| Crystal | Symmetry | Theory | Volume [Å³ per atom] | experiment |
|---|---|---|---|---|
| FeB-type HfSi | - | rVV10 | 17.3 | volume 16.97 Å³/atom (diffraction) |
| SrFe2As2 | I4/mmm, No. 139 | BEEF-vdW | 19.7 | volume 19.04 Å³/atom (diffraction) |
| Ta2AlC MAX phase | P63/mmc | HSE06 | 14.2 | - |
| zinc-blende InAs | F-43m, No. 216 | PET-MAD (a learned potential that was trained on r2SCAN), at its own relaxed structure and not DFT's | 28.4 | volume 27.79 Å³/atom (diffraction) |
| CdI2-type CoI2 | - | vdW-DF3-opt2 | 26.6 | - |
| orthorhombic OsB2 | Pmmn | PBEsol, at 300 K with vibrations, on the crystal relaxed again in that | 9.1 | volume 9.18 Å³/atom (diffraction) |
| TbIG (Tb3Fe5O12) | - | BLYP | 12.5 | volume 12.02 Å³/atom (diffraction) |
| PtAs2 | Pa-3, No. 205 | vdW-DF2 | 20.8 | volume 17.70 Å³/atom (diffraction) |